Calculated properties

When SiC (3-layer polytype, F-43m) is measured, the highest zone-centre phonon is 795 cm⁻¹ (Raman). GGA-PBE gives 2H-SiC (space group #186) (remark: without LO-TO splitting) a highest optical phonon frequency at Γ of 815 cm^-1.

Measurements on ZnO (P63mc) at ambient pressure find a band gap of 3.4 eV. DFT-LDA predicts that wurtzite ZnO (space group P63mc) (at 5 GPa) has a calculated minimum vertical band gap of 0.781 eV.

PBE+D3 predicts that BaSnO2 (space group P4mm) (-2.25% biaxial strain in the (001) plane) has a strain energy E_s of 4.172 meV per atom and a mean biaxial stress (tension positive) of -1.539 GPa.

DFT-LDA predicts that rhombohedral Bi (space group #166) (remark: doubtful) has an average DOS within approximately ±0.4 eV of the Fermi level of 0.195 states/eV per atom.

Experimentally, CdSe (P63mc) has a Poisson's ratio of 0.37, a longitudinal speed of sound of 3.68 km/s (polycrystal, 295 K, ultrasonic pulse-echo), a transverse speed of sound of 1.54 km/s (300 K) and a Debye temperature of 181 K. PW91 gives CdSe (space group #225) a Hill-averaged Poisson ratio of 0.295, a polycrystalline longitudinal sound velocity of 3.916 km/s, a transverse wave speed c_T in a polycrystalline solid of 2.113 km/s and a θ_D from elastic constants of 244.8 K.

TPSS predicts that La2O2Se (space group #164) (uniaxially strained by -1% along [0001]) has a hole conductivity effective mass (directional harmonic mean) of 1.000 m0.

GGA-PBE gives TiZrSi4 (space group #22) (+2.4% isotropic strain within the (001) plane) a V/N of 16.1 Å^3/atom.

GGA-PBEsol gives AgAl3 (space group #221) a C44 of 14.37 GPa, a Hill-averaged Poisson ratio of 0.382, a polycrystalline longitudinal sound velocity of 5.066 km/s, a transverse wave speed c_T in a polycrystalline solid of 2.211 km/s and a θ_D from elastic constants of 292.5 K.